DFT results

Formula	Space group	System	Functional	Remark	Result	measured
HgCdSTe	R3m, no. 160	ε_biax = +2% in the (0001) plane	M08-SO	-	calculated band gap 1.6 eV	-
Fe6PtPdAg2	P4mm, no. 99	-	MACE-MPA-0 (machine-learned potential)	-	formation energy 0.1 eV per atom	-
ordered TiP0.5Sb0.5	P63/mmc, no. 194	uniaxially strained by +2% along [11-20]	r2SCAN meta-GGA	-	density of states within about 0.2 eV of the Fermi level 0.372 states/eV per atom; energy relative to the unstrained cell 3.212 meV/atom; uniaxial stress, positive in tension 2.938 GPa	-
Hf2Sn3S4Se6	P3m1, no. 156	-	r2SCAN+D3(BJ)	-	calculated band gap 0.8 eV	-
HfSiSe	P4/nmm	-1% biaxial strain in the (100) plane	PET-OMat-S (machine-learned potential)	-	volume 18 Å³ per atom	unstrained HfSiSe (P4/nmm): volume 18.27 Å³/atom (diffraction)
Ag6Cu	R-3, no. 148	-	DFT-LDA	-	lowest optical phonon at the zone centre (negative if imaginary) 98.88 cm⁻¹	-
PbMoF6	R-3m, no. 166	-	RPA@r2SCAN	-	formation energy -2.5 eV per atom	-
ordered W3Se0.5S1.5	Amm2, no. 38	-	r2SCAN+rVV10	-	volume 17 Å³ per atom	-
Ti9Al3CN2	P-3m1, no. 164	-	r2SCAN meta-GGA	-	density 4.337 g/cm³; mean distance to the nearest neighbour 2.232 Å; lattice constant a 5.838 Å; lattice constant c 7.158 Å; mean distance from the Al site to its 12 nearest neighbours 2.920 Å	-
C6H6N2O2	Pna21, no. 33	at p = 4 GPa	PBEsol+D3(BJ)	-	calculated band gap 2.6 eV	-
M-type lutetium orthotantalate	-	ε_biax = +1% in the (001) plane	HSE06 hybrid DFT	-	lattice constant a 6.991 Å; lattice constant b 10.98 Å; lattice constant c 5.031 Å; density 9.610 g/cm³; mean distance to the nearest neighbour 1.956 Å; shortest distance from O to its first shell of neighbours 1.864 Å	unstrained LuTaO4 (phase not stated): density 9.75 g/cm³
FeCoPd4Cu10	C2/m, no. 12	-	PET-OMat-S (machine-learned potential)	-	bulk modulus 150 GPa	-
Zr2CoNiSi2	C2/m, no. 12	uniaxially strained by -1.5% along [100]	HSE12s	-	density of states within about 0.2 eV of the Fermi level 0.353 states/eV per atom; energy relative to the unstrained cell 3.077 meV/atom; uniaxial stress, positive in tension -4.486 GPa	-
TaIrCuIn	F-43m	-	optPBE-vdW	without LO-TO splitting	highest zone-center phonon frequency 171 cm⁻¹	-
NaAg3TiTe4	P-43m, no. 215	-	r2SCAN meta-GGA	-	hole mass (harmonic mean over directions) 0.487 m_e	-
xenon	Fmmm, no. 69	-	rVV10	-	energy relative to the fcc structure 33.72 meV/atom	-
In3AlGa2P3Sb3	P31m, no. 157	cell parameters taken from In3AlGa2As3Sb3	r2SCAN meta-GGA	-	bulk modulus 47 GPa	-
niobium(II) oxide	Pm-3m, no. 221	-	PET-MAD-S 1.6 (machine-learned potential)	-	volume 13 Å³ per atom	volume 12.44 Å³/atom (diffraction)
Nb7Mo	P4/mmm, no. 123	-	MS0	-	volume 17 Å³ per atom	-
ZnTl3AsSe4	P1	-1% biaxial strain in the (001) plane	HSE06 hybrid DFT	-	volume 29 Å³ per atom	-
YZr3N4	P63/mmc	-	r2SCAN+SOC	-	formation energy -1.9 eV per atom	-
Ir5Ni	Cmmm, no. 65	-	SevenNet-l3i5 (machine-learned potential)	-	lowest optical phonon at the zone centre (negative if imaginary) 68.45 cm⁻¹	-
Mg2MoO5	C2	-	HSE06 hybrid DFT	-	volume 12 Å³ per atom	-
CaZn3In	I4mm, no. 107	ε_biax = -2% in the (100) plane	r2SCAN meta-GGA	-	strain normal to the (100) plane 2.420 %	-
BaPdS2	Cmcm, no. 63	ε_biax = -3% in the (001) plane	DFT (PBEsol)	-	calculated band gap 0.4 eV	-
Fe3NiSi4	R3, no. 146	-	DFT (PBEsol)	-	lattice constant a 6.229 Å; lattice constant c 7.714 Å; density 6.507 g/cm³; mean distance to the nearest neighbour 2.279 Å	-
ordered Sn0.4Ge0.6Se	Immm, no. 71	ε_biax = +1.5% in the (001) plane	DFT (PBEsol)	-	energy relative to the unstrained cell 3.778 meV/atom; mean in-plane stress, positive in tension 1.772 GPa	-
TaSe5	Cmcm, no. 63	+1% biaxial strain in (100), no Poisson relaxation	mBEEF	-	density of states within about 0.4 eV of the Fermi level 0.314 states/eV per atom	-
MnPd2Sb	Fm-3m, no. 225	cell parameters taken from MnNi2Sb	WC	-	calculated band gap 0.0 eV	-
La2FeGe4	Amm2, no. 38	-	HSE06 hybrid DFT	doubtful	volume 22 Å³ per atom	-
carborundum	P4122, no. 91	-	PET-MAD-S 1.6 (machine-learned potential)	-	volume 11 Å³ per atom	SiC (R3m): volume 10.33 Å³/atom (diffraction)
C10H8N2Te2	P21/c, no. 14	-	rVV10	-	calculated smallest direct gap 2.369 eV	-